Calculated properties

When hexagonal NaTaO₂ (P6₃/mmc) is calculated with DFT-LDA, the harmonic average of the effective mass of holes over crystal directions is 0.602 m_e, the arithmetic mean of the Voigt and Reuss shear moduli is 122.7 GPa, the VRH Young's modulus is 299.7 GPa, the elastic stiffness constant C11 is 437.9 GPa and the elastic stiffness constant C12 is 121.7 GPa.

We ran SevenNet-l3i5 (machine-learned potential) on monoclinic Pb₃HgSn₂S₆ (C2/m) and found that its volume is 27 Å³ per atom.

We ran PET-MAD-S 1.6 (machine-learned potential) on monoclinic La₄S₂TeSeH₄ (C2/m) (biaxially strained by +1.6% in the (001) plane) and found that its strain energy is 4.555 meV atom⁻¹ and its direction-averaged in-plane stress σ_ip (positive for tension) is 2.195 GPa.

We ran DFT (PBEsol) on orthorhombic Sc₄CS₂ (Cmmm) (constrained to the Y₄CS₂ lattice) and found that its total EPC strength λ is 0.398 and its electron mean free path λ (300 K) is 3.233 nm.

When CrSbF6 (R-3) (+4.5% shear strain between [1-100] and [0001]) is calculated with AM05+U, the net magnetization is 0.4 μB per atom.

We ran HSE06 hybrid DFT on trigonal yttrium oxyfluoride and found that its calculated E_gap is 6.6 eV. As measured, it has a band gap of 7.2 eV (powder).

When BaPb3Ga4O10 (P1) is calculated with HSE06 hybrid DFT, the calculated minimum direct band gap is 3.524 eV.

We ran HSE06 hybrid DFT on orthorhombic BiSbIn₂O₆ (Pmn2₁) and found that its formation energy is -1.3 eV atom⁻¹.